Computed values

YPdGe (space group F4̄3m) by DFT-r2SCAN (remark: without LO-TO splitting) -> maximum zone-center phonon frequency (no LO-TO splitting) 179 cm⁻¹
Se (space group P21/c), -0.5% biaxial strain in the (001) plane by r2SCAN+D3(BJ) -> atomic volume 30.3 Å³ per atom [measured: unstrained Se (P21/c): volume = 29.25 Å³/atom (150 K, diffraction)]
ZrSiC₂ (space group R3m), +4.5% biaxial strain parallel to (0001) by DFT-PBE (remark: without LO-TO splitting) -> maximum zone-center phonon frequency (no LO-TO splitting) 729 cm⁻¹
MoSiC₂ (space group P6₃mc), -1% biaxial strain parallel to (0001) by DFT-PBE (remark: without LO-TO splitting) -> maximum zone-center phonon frequency (no LO-TO splitting) 786 cm⁻¹
Zr₄CrN₅ (space group I4/m) by DFT (LDA) (remark: doubtful: it includes the strain energy of another functional's geometry) -> formation energy per atom -2.03 eV atom⁻¹
Ag₅NiSn₂ (space group Pmm2) by DFT-PBE -> electronic density of states near the Fermi level (within about 0.2 eV) 0.343 states/eV per atom
NiAg (space group P6̄m2) by EAM (force field) -> G_Hill 36.25 GPa, Hill-averaged Young's modulus 99.23 GPa, elastic stiffness constant C11 177.2 GPa, elastic stiffness constant C12 110.6 GPa, elastic stiffness constant C13 89.08 GPa, elastic stiffness constant C33 201.5 GPa
AlGa2N3 (space group Cmcm) by rev-vdW-DF2 -> directionally averaged hole effective mass (harmonic mean) 0.427 m₀
Zn₃SeTe₂ (space group P3m1) by PET-OMAD-S (machine-learned potential) -> lowest zone-center optical phonon frequency (negative if imaginary) 38.22 cm⁻¹
W₄S₅Se₃ (space group P3m1), -2% biaxial strain parallel to (0001) by PET-OMAD-S+D3(BJ) (machine-learned potential) -> atomic volume 16.8 Å³ per atom
Zr₂Ta₅C₇ (space group C2/m), uniaxial strain ∥ [001]: -1.6% by MACE-MPA-0 (machine-learned potential) -> E(ε) − E(0) 5.562 meV per atom, uniaxial stress σ (positive in tension) -9.677 GPa
AlB3N4 (space group Imm2), at 3 GPa by rev-vdW-DF2 -> effective mass of electrons 0.52 m₀
W₂MoSi₆ (space group C222) by PET-OMat-S (machine-learned potential) -> atomic volume 13.6 Å³ per atom
rutile magnesium fluoride (space group P4₂/mnm), -0.8% biaxial strain parallel to (001) by DFT-PBE -> E(ε) − E(0) 1.138 meV per atom, mean in-plane normal stress in the tension-positive convention -1.448 GPa
Y₂HfSiO₇ (space group Cm) by HSEsol -> calculated band gap 6.17 eV
Pb2MoWO8 (space group I-4) by HSE06@PBE -> calculated smallest direct gap 4.156 eV